Au2AsPO8 (C2)
functional: SCAN+rVV10
remark: doubtful: it relaxed to a cell whose proportions differ from the given one's by over 8%
calculated electronic band gap: 2.53 eV

Co3RhSi8 (Pm-3m)
functional: PBEsol
electronic density of states near the Fermi level (within about 0.4 eV): 0.325 states/eV per atom
Γ-point frequency of the computational cell's topmost phonon branch: 445.6 cm^-1
mixing energy relative to CoSi2 and RhSi2 in the Fm-3m structure: 7.747 meV atom⁻¹

orthorhombic VMo (Cmmm)
functional: r2SCAN
formation energy per atom: -0.11 eV per atom

cubic Co (Pm-3n)
functional: r2SCAN
net magnetization: 1.85 μ_B/atom
lab value: Co (P63/mmc): saturation moment per atom 1.715 μB (single crystal, Magnetic balance from -183 degC up)

orthorhombic Ti3WN2 (Imma)
functional: HSE06
atomic volume: 12.0 A^3/atom

rhombohedral Nb2TaVC4 (R-3m)
functional: r2SCAN+SOC
calculated electronic band gap: 0.00 eV

monoclinic TaPt5 (C2/m), +1.5% biaxial strain in the (001) plane
functional: EAM (force field)
frequency of the lowest Γ-point optical mode (negative values denote imaginary frequencies): 66.12 cm^-1

orthorhombic Cd2TiSe2S2 (Fmm2)
functional: HISS+SOC
calculated electronic band gap: 2.52 eV

rhombohedral Co2PdSn4 (R-3m)
functional: r2SCAN
remark: without LO-TO splitting
highest optical phonon frequency at Γ: 213 cm^-1

rhombohedral CsCP (R3m)
functional: HISS+SOC
electron effective mass: 1.20 m_e

rhombohedral ZrNb3C3 (R3m), at 3 GPa
functional: PET-OMat-S (machine-learned potential)
remark: without LO-TO splitting
highest optical phonon frequency at Γ: 643 cm^-1

tetragonal ordered Mg0.5Hg0.5S (P-4m2)
functional: PBEsol
C13: 51.97 GPa
C33: 65.24 GPa
C44: 24.55 GPa
ν (Hill average): 0.370
longitudinal sound velocity v_l (polycrystalline): 4.016 km/s
speed of sound (shear waves, polycrystal): 1.824 km/s

tetragonal TaTiC2 (P4/mmm)
functional: r2SCAN
theoretical density: 9.851 g/cm3
average distance from each atom to its closest neighbor: 2.198 Å
a-axis lattice constant: 3.114 Å
c: 4.396 Å
average nearest-neighbor distance at the 6-coordinate Ta site: 2.201 Å

RbCsSc2S4 (P-6m2)
functional: GW (G0W0 from PBEsol)
calculated electronic band gap: 3.22 eV

zinc-blende SiGe (F-43m), +1.5% uniaxial strain along [110]
functional: Tersoff (force field)
frequency of the lowest Γ-point optical mode (negative values denote imaginary frequencies): 435.0 cm^-1

tetragonal Mo2Ru (I4/mmm)
functional: r2SCAN
remark: without LO-TO splitting
highest optical phonon frequency at Γ: 265 cm^-1

rhombohedral BaPtZn2 (R-3m)
functional: HSE06
atomic volume: 24.4 A^3/atom

hexagonal Y3AgAl5 (P-62m)
functional: HSE06
remark: doubtful: it includes the strain energy of another functional's geometry
formation energy per atom: -0.57 eV per atom

trigonal PbAg2Se2 (P-3m1)
functional: AK13
mean clamped-ion dielectric constant: 10.83
long-wavelength index of refraction (isotropic average): 3.292

cubic RbKS (F-43m)
functional: LDA
electron effective mass: 0.33 m_e

TaW2MoCo2 (Fmm2), on the lattice of TaNb2MoCo2
functional: r2SCAN+rVV10
calculated electronic band gap: 0.00 eV

triclinic ordered TcAs1.5P2.5 (P1), on the lattice of Mn2As3P5
functional: HISS
calculated minimum direct band gap: 1.435 eV

LiTl4F5 (I4/m)
functional: r2SCAN
calculated minimum direct band gap: 2.853 eV

rhombohedral Al6WO12 (R-3)
functional: PBEsol+SOC
remark: doubtful
electron effective mass: 7.23 m_e

trigonal ordered ZnS0.5Se0.5 (P3m1), +1% biaxial strain in the (0001) plane
functional: DD-RSH-CAM
calculated electronic band gap: 3.12 eV

trigonal In4P2AsSb (P3m1)
functional: RPA@r2SCAN
formation energy per atom: -0.23 eV per atom

orthorhombic Ba2Cu3S5 (Cmmm), +3% biaxial strain in the (001) plane, other dimensions held
functional: N12
electronic density of states near the Fermi level (within about 0.2 eV): 0.376 states/eV per atom
strain energy: 18.80 meV atom⁻¹
average in-plane stress (tensile positive): 4.264 GPa

trigonal SrBeSbH (P3m1), +1.5% uniaxial strain along [0001]
functional: HSE06
frequency of the lowest Γ-point optical mode (negative values denote imaginary frequencies): 118.5 cm^-1

trigonal Ba3OS2 (P-3m1), +2.4% uniaxial strain along [1-100]
functional: mBEEF
strain energy: 1.413 meV atom⁻¹
σ (uniaxial, tension positive): 0.736 GPa

monoclinic TiSn3Se8 (P2/m), +2.4% uniaxial strain along [100]
functional: r2SCAN+D3(BJ)
distance from Se to its farthest first-shell neighbor: 2.770 Å
mean transverse normal strain: -0.804 %

AuInPd (R-3m)
functional: r2SCAN
formation energy per atom: -0.24 eV per atom

tetragonal La2CuO2 (I4/mmm), on the lattice of La2ZnO2
functional: r2SCAN
remark: doubtful
phonon contribution to the basal-plane electrical resistivity at 300 K: 47.11 μΩ·cm
electronic mean free path ℓ at 300 K: 4.623 nm